Al1 O3 Y1 (R-3c) / PBE / mean atomic volume: 10.4 A^3/atom [experiment: Al1 O3 Y1 (P63/mmc): volume 12.34 Å³/atom (diffraction)]
Mo1 S4 W1 (Cm) / PBE+D3(BJ) / mean atomic volume: 17.3 A^3/atom